First-principles data

Formula & Space group & Case & measured & Method & Remark & Result \\
\hline
Cs2NaLiS2 & P-4m2 & - & - & PET-OMat-S (machine-learned potential) & - & elastic tensor component C44 9.65 GPa; ν_H 0.280; longitudinal sound speed in the polycrystalline material 3.124 km s⁻¹; transverse sound velocity v_t of the polycrystalline aggregate 1.728 km s⁻¹; Debye temperature Θ_D from the average sound velocity 186.2 K \\
Nb3Al2 & P4/mbm & - & - & MACE-MPA-0 (machine-learned potential) & - & G_VRH 88.91 GPa; Young's modulus E in the Hill approximation 232.4 GPa; elastic tensor component C11 312.9 GPa; elastic tensor component C12 152.5 GPa; elastic tensor component C13 159.1 GPa; elastic tensor component C33 249.0 GPa \\
BaCaLi2P2 & P-3m1 & - & - & PET-MAD-S 1.6 (machine-learned potential) & - & volume per atom 22.1 Å3/atom \\
Sc4PdAg & Cmmm & - & - & hybrid DFT (HSE06) & - & DOS within ~0.2 eV of E_F 0.779 states/eV per atom \\
Bi2OS2 & P4/nmm & +4.5% [001]/[100] shear strain & unstrained Bi2OS2 (tetragonal layered, CeOBiS2 type, P4/nmm): band gap = 0.99 eV (powder, diffuse reflectance) & HSE06+D3 & - & calculated E_g (direct) 1.151 eV; strain energy per atom 1.604 meV/atom; shear stress τ 0.588 GPa \\
Mg4Zn3CdIn4 & P-43m & - & - & PET-OMat-S (machine-learned potential) & - & G_VRH 17.82 GPa; Young's modulus E in the Hill approximation 46.94 GPa; frequency of the highest optical mode at Γ in the computed cell 205.8 cm⁻¹; ΔH_mix relative to MgZnIn (F-43m) and MgCdIn (F-43m) 3.055 meV/atom; ν_H 0.317; longitudinal sound speed in the polycrystalline material 3.598 km s⁻¹ \\
VWS2Te2 & P3m1 & - & - & vdW-DF2 & - & calculated energy gap 0.00 eV \\
ZrVSn & I4/mmm & - & - & DFT (PBEsol) & - & elastic tensor component C33 218.2 GPa; elastic tensor component C44 63.83 GPa; ν_H 0.335 \\
Ba2Au4ZnGaIn2 & C222 & - & - & PBEsol+D3(BJ) & - & DOS within ~0.2 eV of E_F 0.549 states/eV per atom \\
Ca3Al4Zn2 & P-62m & keeping the Ca3Al4Sn2 lattice & - & DFT (r2SCAN) & - & nearest-neighbor distance averaged over all atoms 2.956 Å; Zn-site bond length averaged over the 9 nearest neighbours 3.073 Å \\
YNi2Ge & P63/mmc & - & - & DFT (PBEsol) & - & lowest zone-centre optic mode frequency (negative when imaginary) 84.78 cm⁻¹; phonon-limited basal-plane resistivity at 300 K 12.86 μΩ-cm; e-ph resistivity at 300 K (I ∥ c) 29.68 μΩ-cm; λ 0.381; electron MFP at 300 K 6.705 nm \\
wurtzite ZnS & P63mc & +1.5% shear strain between [0001] and [11-20] & - & DFT (r2SCAN) & - & nearest-neighbor distance averaged over all atoms 2.331 Å; shortest Zn–X distance (X in the first shell) 2.331 Å; longest center-to-vertex distance in the Zn coordination polyhedron 2.336 Å \\
L12 PtNi3 & Pm-3m & biaxial ε_∥ = +1%, (110) plane & - & DFT (r2SCAN) & without LO-TO splitting & maximum zone-center phonon frequency (no LO-TO splitting) 265 cm⁻¹ \\
L12 MnNi3 & - & ε_[001] = -1%, uniaxial & unstrained MnNi3 (Cu3Au type, ordered, Pm-3m): ordered moment = 3.18 μB (for Mn, 298 K, neutron diffraction) & hybrid DFT (HSE06) & - & DOS within ~0.2 eV of E_F 0.306 states/eV per atom; spin polarization ratio near the Fermi energy -22.17 %; largest atomic spin magnetic moment 3.943 μ_B; strain energy per atom 0.277 meV/atom; applied uniaxial stress (σ > 0 for tension) -0.823 GPa \\
Cd4SSe2Te & I-42m & - & - & Stillinger-Weber (force field) & - & elastic tensor component C44 34.06 GPa; ν_H 0.261; longitudinal sound speed in the polycrystalline material 4.046 km s⁻¹; transverse sound velocity v_t of the polycrystalline aggregate 2.300 km s⁻¹; Debye temperature Θ_D from the average sound velocity 249.5 K \\
MgSc2Au & P4/mmm & - & - & MACE-MPA-0 (machine-learned potential) & - & ΔH_f -0.44 eV atom⁻¹ \\
Bi2Se2ICl & Cm & - & - & PET-MAD-S 1.6+D3(BJ) (machine-learned potential) & - & G_VRH 10.55 GPa; Young's modulus E in the Hill approximation 26.51 GPa; frequency of the highest optical mode at Γ in the computed cell 195.4 cm⁻¹; ΔH_mix relative to BiSeI (P63mc) and BiSeCl (P63mc) 8.607 meV/atom; ν_H 0.256 \\
Hg2SeTe & P3m1 & +1.5% uniaxial strain along [1-100] & - & PET-OMAD-S (machine-learned potential) & - & volume per atom 31.8 Å3/atom \\
CdZnSSe & P3m1 & - & - & r2SCAN+D3(BJ) & - & ΔH_f -0.84 eV atom⁻¹ \\
Si & C2/m & +1% uniaxial strain along [100] & - & DFT (r2SCAN) & - & longest center-to-vertex distance in the Si coordination polyhedron 2.423 Å; average lateral strain -0.205 % \\
Ti2Rh & I4/mmm & biaxial ε_∥ = +1%, (100) plane & unstrained Ti2Rh (phase not stated): band gap = 0 eV (a metal, no gap) & hybrid DFT (HSE06) & - & calculated energy gap 0.00 eV \\
LiBaBi & P4/nmm & - & - & DFT (PBEsol) & - & volume per atom 31.4 Å3/atom \\
KMnSe2 & I-4m2 & - & - & PBEsol+DMFT & - & max. long-lived d moment (PM state) 3.742 μ_B; max. d-shell μ_inst 3.914 μ_B \\
MnNiAl2 & Cmmm & - & Ni0.5Mn0.5Al (alloy, Pm-3m): saturation moment per atom = 0.385 μB (4 K, vibrating sample magnetometry) & DFT (r2SCAN) & - & magnetization M 0.71 μB/atom \\
Hf2TiRu3Fe3Sn3 & Imm2 & - & - & DFT (PBEsol) & - & bulk modulus B_0 209 GPa \\
Rh3Mg2In & P4/mmm & - & - & r2SCAN+D3(BJ) & - & DOS within ~0.2 eV of E_F 0.386 states/eV per atom \\
MgCd2S3 & P3m1 & - & - & hybrid DFT (HSE06) & - & volume per atom 24.6 Å3/atom \\
Co5Al2 & R-3m & - & - & DFT (PBEsol) & - & magnetization M 0.89 μB/atom \\
cinnabar (mercury(II) sulfide) & P3221 & +2.25% [0001]/[1-100] shear strain & unstrained HgS (red HgS, P3121): band gap = 2.1 eV & HISS & - & calculated energy gap 2.98 eV \\
VP4 (vanadium tetraphosphide) & C2/c & biaxial ε_∥ = -0.8%, (100) plane & - & PET-OMat-S (machine-learned potential) & - & lowest zone-centre optic mode frequency (negative when imaginary) 94.15 cm⁻¹ \\
MoSiB4 & Immm & - & - & hybrid DFT (HSE06) & without LO-TO splitting & maximum zone-center phonon frequency (no LO-TO splitting) 954 cm⁻¹ \\
WOCl3 (tungsten(V) oxytrichloride) & Cmcm & - & - & DFT (LDA) & - & DOS within ~0.4 eV of E_F 0.575 states/eV per atom \\